Within PBEsol+D3, 2H-zinc selenide is found to have a computed band gap of 1.43 eV. Experiment gives it a band gap of 2.8 eV (wurtzite, 0 K, direct).

Within PET-MAD-S 1.6 (machine-learned potential), Ca1 Pt6 Sr3 Zn2 in R3m is found to have a shear modulus (Hill average) of 49.33 GPa, a Young's modulus (Hill average) of 128.2 GPa, a highest zone-centre vibration of the computed cell of 225.6 cm⁻¹, an energy of mixing from Ca2Pt3Zn and Sr2Pt3Zn in the R-3m structure of 5.318 meV/atom, a Poisson's ratio (Hill average) of 0.300 and a longitudinal speed of sound in a polycrystal of 3.902 km/s.

Lu1 Sc1 Se2 in P4/mmm was studied in PET-OMat-S (machine-learned potential), where its elastic constant C44 equals 5.09 GPa, its Poisson's ratio (Hill average) equals 0.368, its longitudinal speed of sound in a polycrystal equals 3.816 km/s, its transverse speed of sound in a polycrystal equals 1.744 km/s and its elastic Debye temperature equals 210.2 K.

Within PBEsol, CGe7 in P3m1 is found to have an elastic constant C33 of 189.0 GPa, an elastic constant C44 of 45.26 GPa, a Poisson's ratio (Hill average) of 0.239, a Vickers hardness (empirical estimate) of 7.414 GPa, a longitudinal speed of sound in a polycrystal of 5.157 km/s and a transverse speed of sound in a polycrystal of 3.019 km/s.

Within r²SCAN, Cd1 Li2 Se4 Sn1 in I-42m is found to have a volume of 26.1 Å³ per atom. When Cd1 Li2 Se4 Sn1 (Pna21) is measured, the volume is 25.80 Å³/atom (293 K, diffraction).

Within PET-OMAD-S (machine-learned potential), LaYTe2N6 in Amm2 is found to have a formation energy of 0.15 eV per atom.

Within PBEsol, PdGeTe in F-43m is found to have an elastic Debye temperature of 208.7 K.

As1 Ba2 Lu1 O6 in Fm-3m was studied in r²SCAN, where its volume equals 13.5 Å³ per atom.

Within PBEsol, InAl4Sb5 in I-4 (remark: without LO-TO splitting) is found to have a highest zone-center phonon frequency of 308 cm⁻¹.

Within PBEsol, Ba3 O7 Sn2 in Cmmm (under biaxial strain of +2% in the (001) plane, other dimensions fixed) is found to have a lowest optical phonon at the zone centre (negative if imaginary) of 30.00 cm⁻¹, a mean electronic relative permittivity of 4.492 and a long-wavelength refractive index (mean over directions) of 2.119.

MgZnSSe in P-4m2 (+1% biaxial strain in the (001) plane) was studied in r²SCAN, where its strain normal to the (001) plane equals -1.279 %.

CdSnZn2Te4 in I-4 (+0.75% uniaxial strain along [001]) was studied in HSE06, where its lowest optical phonon at the zone centre (negative if imaginary) equals 31.58 cm⁻¹.